Calculated properties

With BEEF-vdW, we obtain for ordered Ge2.5Si1.5C in R3m a density of states within about 0.2 eV of the Fermi energy of 0.089 states/eV per atom. Calculations on Sc3Se2S2 in C2/m (+3% biaxial strain in (001), no Poisson relaxation) with r2SCAN yield a density of states within about 0.2 eV of the Fermi energy of 0.328 states/eV per atom, a strain energy of 19.01 meV per atom and an average in-plane normal stress (+ tensile, − compressive) of 4.408 GPa. With r2SCAN, we obtain for In4ZnAs4S in R3m (remark: without LO-TO splitting) a highest Γ-point phonon frequency of 306 cm⁻¹. With HSEsol, we obtain for Ga5In2Sb4As3 in Cm a volume of 27.0 A^3/atom. With vdW-DF2, we obtain for MgSr2Zn in P4/mmm a density of states within about 0.2 eV of the Fermi energy of 0.748 states/eV per atom, a Fermi-surface average of vF of 4.122 10⁵ m/s, an arithmetic mean of the Voigt and Reuss shear moduli of 12.97 GPa, a Hill Young's modulus EH of 32.00 GPa, a c11 of 34.70 GPa and a c12 of 11.78 GPa. With r2SCAN, we obtain for HgF2 (mercury fluoride) in Pnma a volume of 13.0 A^3/atom. In experiments on HgF2 (Fm-3m), the volume is 14.17 Å³/atom (diffraction). With r2SCAN, we obtain for AlGa2BP4 in P3m1 a min. optical phonon freq. at Γ (imag. as negative) of 73.96 cm⁻¹. Calculations on NaRb5SOTe in P4mm with HISS yield an arithmetic mean of the Voigt and Reuss shear moduli of 2.96 GPa, a Hill Young's modulus EH of 8.32 GPa, a maximum zone-centre phonon frequency ω_max of the modelled cell of 440.8 cm⁻¹, an enthalpy of mixing ΔH_mix from the P4/mmm end members Rb5NaO2Te and Rb5NaS2Te of 3.511 meV per atom and a Poisson's ratio (Hill) of 0.405.